DFT results

Q: What does G0W0 and the Wannier-Mott model, for the lowest exciton, which may be dark or indirect give for BaAl4Se7 [Pc] (lattice parameters and atomic positions from r2SCAN+rVV10) (remark: with the binding by the Wannier–Mott model)?
A: The calculated opt. band gap is 3.97 eV.

Q: What does G0W0 and the Wannier-Mott model, for the lowest exciton, which may be dark or indirect give for Tl3AsSe3 [R3m] (lattice parameters and atomic positions from r2SCAN+rVV10) (remark: with the binding by the Wannier–Mott model)?
A: The calculated opt. band gap is 1.32 eV.
Experimentally, it has a band gap of 1.3 eV.

Q: What does G0W0 and the Bethe-Salpeter equation, for the lowest exciton, which may be dark or indirect give for K2ReH9 [P-62m] (r2SCAN-optimized structure)?
A: The calculated opt. band gap is 6.36 eV.

Q: What does r²SCAN with independent particles and HSE06's gap, where absorption reaches 1 per μm give for Na2Zn3(SeO3)4 [C2/c] (r2SCAN-optimized structure) (remark: by direct transitions alone, 0.15 eV above the indirect gap)?
A: The calculated opt. band gap is 5.26 eV.

Task: estimate the r²SCAN with independent particles and HSE06's gap, where absorption reaches 1 per μm result for CsLaP4O12 [P21] (on the r2SCAN structure).
Answer: calculated opt. band gap 7.18 eV

Task: estimate the r²SCAN with independent particles and G0W0's gap, where absorption reaches 1 per μm result for BN [F-43m] (on the r2SCAN structure) (remark: by direct transitions alone, 4.97 eV above the indirect gap).
Answer: calculated opt. band gap 11.57 eV
Measurements on BN (F-43m) find a band gap of 6.36 eV (zinc blende, 8 K, luminescence excitation spectroscopy).

Task: estimate the r²SCAN with independent particles and HSE06's gap, where absorption reaches 1 per μm result for rock-salt YN [Fm-3m] (on the r2SCAN structure) (remark: by direct transitions alone, 0.46 eV above the indirect gap).
Answer: calculated opt. band gap 1.56 eV
Experiment gives YN (Fm-3m) a band gap of 1.5 eV.

Q: What does G0W0 and the Wannier-Mott model, for the lowest exciton, which may be dark or indirect give for La2ZrS5 [Pnma] (r2SCAN-optimized structure) (remark: with the binding by the Wannier–Mott model)?
A: The calculated opt. band gap is 2.20 eV.

Task: estimate the G0W0 and the Bethe-Salpeter equation, for the lowest exciton, which may be dark or indirect result for Tl3VS4 [I-43m] (lattice parameters and atomic positions from r2SCAN+rVV10).
Answer: calculated opt. band gap 2.63 eV
As measured, it has a band gap of 1.8 eV.

Task: estimate the r²SCAN with independent particles and HSE06's gap, where absorption reaches 1 per μm result for α-Dy2S3 (r2SCAN-optimized structure) (remark: 4f levels left out).
Answer: calculated opt. band gap 2.10 eV
As measured, it has a band gap of 1.77 eV (orthorhombic).

Task: estimate the G0W0 and the Wannier-Mott model, for the lowest exciton, which may be dark or indirect result for chalcopyrite CdGeAs2 (lattice parameters and atomic positions from r2SCAN+rVV10) (remark: with the binding by the Wannier–Mott model).
Answer: calculated opt. band gap 0.42 eV
In the lab, it shows a band gap of 0.53 eV (0 K).

Task: estimate the G0W0 and the Bethe-Salpeter equation, for the lowest exciton, which may be dark or indirect result for Ba6BiB3S12 [P2_1/c] (lattice parameters and atomic positions from r2SCAN+rVV10).
Answer: calculated opt. band gap 3.43 eV